First-principles data

| Crystal | Space group | Case | Functional | Remark | Result | experimental value |
|---|---|---|---|---|---|---|
| Ga₂InN₃ | I4̄m2 | +1.5% uniaxial strain along [001] | SCAN+rVV10 | - | V/N 12.7 Å³/atom | - |
| InTlNa₂F₆ | R3 | +1.5% shear strain between [0001] and [11-20] | r2SCAN | - | total (electronic + ionic) dielectric constant 7.8 | - |
| Sr2AsBr | R-3m | - | PBEsol | - | total (electronic + ionic) dielectric constant 13.1 | - |
| LiPF6 | Fm-3m | - | PBEsol | - | calculated min. direct gap 7.578 eV | - |
| InHf₂C MAX phase | - | at 16 GPa | PBEsol | - | phonon-limited in-plane resistivity ρ_ab at 300 K 7.745 μΩ·cm; c-axis resistivity due to electron-phonon scattering at 300 K 35.43 μΩ·cm; dimensionless electron–phonon coupling λ_el-ph 0.153; electronic mean free path ℓ at 300 K 17.52 nm | InHf2C (P63/mmc) at ambient pressure: resistivity = 20 μΩ cm (polycrystal, 295 K) |
| Al₅PBi₂Sb₂ | R3m | - | LDA | - | enthalpy of formation -0.14 eV per atom | - |
| Mg2AlGaAs2O2 | Pc | - | r2SCAN | - | average electron effective mass 0.22 m_0 | - |
| SnCdS₂ | C2/m | +2.4% biaxial strain in the (001) plane | CHGNet 0.3.0 (machine-learned potential) | - | lowest zone-centre optic mode frequency (negative when imaginary) -111.1 1/cm | - |
| Sr2YAgS4 | P2/m | on the lattice of Sr2YAgSe4 | PBEsol | - | calculated min. direct gap 1.468 eV | - |
| Bi2TaNbO8 | P2 | - | r2SCAN | - | one-third of the trace of the high-frequency dielectric tensor 6.013; mean long-wavelength refractive index 2.452 | - |
| Be₂LiKSb₂ | P3̄m1 | - | PBEsol on HSE06 bands + spin-orbit coupling | - | one-third of the trace of the electron mobility tensor at 300 K 51.46 cm²/Vs; in-plane (basal) electron mobility at 300 K 71.15 cm²/Vs; mobility of electrons parallel to the c axis at T = 300 K 12.08 cm²/Vs; directionally averaged hole mobility at 300 K 134.3 cm²/Vs; 300 K ab-plane hole mobility μ_h 195.2 cm²/Vs; hole drift mobility μ_p (∥ c, T = 300 K) 12.51 cm²/Vs | - |
| SnNi | P2₁3 | - | WC | - | electronic DOS in a window of about ±0.2 eV centered on the Fermi energy 0.445 states/eV per atom | - |
| Ba2YZrO6 | C2/m | -1.2% biaxial strain in the (001) plane | r2SCAN | - | V/N 15.7 Å³/atom | - |
| In5Ga2AsSb6 | R3m | - | HSE06 | - | enthalpy of formation -0.23 eV per atom | - |
| Mg₄SeTe₃ | I4̄2m | - | PBEsol | without LO-TO splitting | highest-frequency Γ mode without LO–TO splitting 291 1/cm | - |
| Zn₂RuY₃ | P4/mmm | - | optB88-vdW | - | electronic DOS in a window of about ±0.2 eV centered on the Fermi energy 0.816 states/eV per atom | - |
| Hg₄CdMg₂S₇ | R3m | +1.5% biaxial strain in the (0001) plane | PET-MAD-S 1.6+D3(BJ) (machine-learned potential) | - | strain energy 3.027 meV atom⁻¹; mean in-plane normal stress in the tension-positive convention 1.318 GPa | - |
| Ti₅ZrO₃ | P31m | - | r2SCAN | - | electronic DOS in a window of about ±0.4 eV centered on the Fermi energy 0.365 states/eV per atom; highest phonon frequency at q = 0 for the cell used in the calculation 503.1 1/cm; E_mix (ref. Ti₂O and Zr₂O, both P3̄m1) 43.82 meV atom⁻¹ | - |
| Ir₃Ru₃Ti₃CdMg₂ | Imm2 | - | MACE-MPA-0 (machine-learned potential) | - | Voigt–Reuss–Hill shear modulus 72.15 GPa; polycrystalline Young's modulus (Hill) 191.7 GPa; highest phonon frequency at q = 0 for the cell used in the calculation 321.4 1/cm; E_mix (ref. MgTiRuIr and CdTiRuIr, both F4̄3m) -8.317 meV atom⁻¹; ν_H 0.328; longitudinal acoustic velocity (polycrystalline average) 5.108 km s⁻¹ | - |
| AgAuZnLa | R3m | - | r2SCAN | - | enthalpy of formation -0.44 eV per atom | - |
| RbCrF6 | R-3 | - | GW (G₀W₀@r2SCAN) | - | calculated energy gap 3.31 eV | - |
| Ca₃N₂ | P3̄m1 | +2.4% biaxial strain in the (10-10) plane | r2SCAN | - | V/N 17.5 Å³/atom | - |
| Sn₂Mo₃V₃ | R32 | - | HSEsol | - | electronic DOS in a window of about ±0.2 eV centered on the Fermi energy 0.348 states/eV per atom | - |
| Li6InSn | P-6m2 | - | PBEsol | - | intrinsic resistivity at 300 K 33.6 μΩ·cm | - |
| Cd3InGa2Sb3S3 | Cm | - | PBEsol | - | speed of sound (shear waves, polycrystal) 2.059 km s⁻¹; Debye characteristic temperature from elastic data 226.9 K | - |
| Al₃GaAs₄ | P3̄m1 | - | HSE06 | - | enthalpy of formation -0.24 eV per atom | - |
| Sc₄OSe₃ | Cmmm | - | r2SCAN | doubtful: the average over energy may be far from the value at the Fermi level itself, and can even change the other way | electronic DOS in a window of about ±0.2 eV centered on the Fermi energy 0.411 states/eV per atom | - |
| Fe₄La₃CaC₄ | I4mm | - | PET-OMat-S (machine-learned potential) | - | Voigt–Reuss–Hill shear modulus 39.10 GPa; polycrystalline Young's modulus (Hill) 92.69 GPa; highest phonon frequency at q = 0 for the cell used in the calculation 546.6 1/cm; E_mix (ref. CaFeC and LaFeC, both P4/nmm) 4.082 meV atom⁻¹; ν_H 0.185 | - |
| HgGa2S2Se2 | C2 | at 1 GPa | DD-RSH-CAM | - | calculated min. direct gap 2.555 eV | - |
| Mg2SnTe3 | Immm | - | WC | doubtful: the gap is so narrow that the bands may be crossed or inverted | calculated min. direct gap 0.888 eV | - |
| AlAuHf | F4̄3m | - | PBEsol0 | - | calculated min. direct gap 1.765 eV | - |
| Al₃Si | Pm3̄m | on the lattice of Al3Ge | r2SCAN | - | average distance from each atom to its closest neighbor 2.859 angstrom; average of the 12 shortest interatomic distances from the Si site 2.859 angstrom | - |